Crystal; Space group; Case; Method; Remark; Result; observed
tetragonal CuFeBi; P4/nmm; uniaxial strain ∥ [001]: +1.6%; HSE06; -; magnetic moment per atom 0.93 μ_B/atom; -
ZnRhTe; F-43m; -; PBEsol; -; ⟨vF⟩ 6.360 10⁵ m/s; -
orthorhombic NbV2As; Cmcm; -; MS1; doubtful: it includes the strain energy of another functional's geometry; ΔEf -0.47 eV per atom; -
orthorhombic Cs2CaMgAg2S4; C222; -; SevenNet-0+D3(BJ) (machine-learned potential); -; min. optical phonon freq. at Γ (imag. as negative) 27.54 cm⁻¹; -
tetragonal AgCuBi2O2Se2; P-4m2; -; TASK; -; computed energy gap 1.02 eV; -
orthorhombic WRu; Imma; -; PBEsol; -; ΔEf 0.26 eV per atom; -
tetragonal Y5BSe4; I4/m; -; r2SCAN+D3(BJ)-ATM; -; density of states within about 0.2 eV of the Fermi energy 0.317 states/eV per atom; -
orthorhombic Hg2GeSiAs4; Fmm2; -; HSE06; -; density of states within about 0.2 eV of the Fermi energy 0.057 states/eV per atom; -
rhombohedral KZn4P3; R-3m; -; PBEsol+D3(BJ); -; "Voigt–Reuss–Hill shear modulus 40.08 GPa; Hill Young's modulus EH 99.70 GPa; elastic modulus C11 137.3 GPa; elastic modulus C12 45.71 GPa; elastic modulus C13 30.87 GPa"; -
tetragonal lithium indium ditelluride; I-42d; lattice fixed to that of LiGaTe2; HSE06@PBE; -; computed energy gap 2.31 eV; unstrained LiInTe2 (tetragonal, I-42d): band gap 1.5 eV (direct)
CsTcBr6; R-3m; -; PET-MAD-S 1.6 (machine-learned potential); without LO-TO splitting; highest-frequency Γ mode without LO–TO splitting 229 cm⁻¹; -
rhombohedral CdHgS2; R3m; +1.5% equibiaxial strain in (10-10), other strain components zero; mBEEF; -; "E_strained − E_unstrained 3.638 meV/atom; mean in-plane stress σ∥ (positive = tensile) 1.768 GPa"; -
rhombohedral Mn5Ge; R32; -; r2SCAN; "not the ground state; doubtful"; min. optical phonon freq. at Γ (imag. as negative) 121.1 cm⁻¹; -
GaSe2; P1; -; r2SCAN; -; mh* (harmonic average over directions) 1.385 m0; -
monoclinic Tl5Br4I; C2/m; -; r2SCAN; doubtful; electron band mass 0.32 m0; -
rhombohedral mercury oxide; R3m; -; vdW-DF; doubtful: it relaxed to a cell whose proportions differ from the given one's by over 8%; volume 17.5 Å³ per atom; HgO (Imm2): volume 16.13 Å³/atom (diffraction)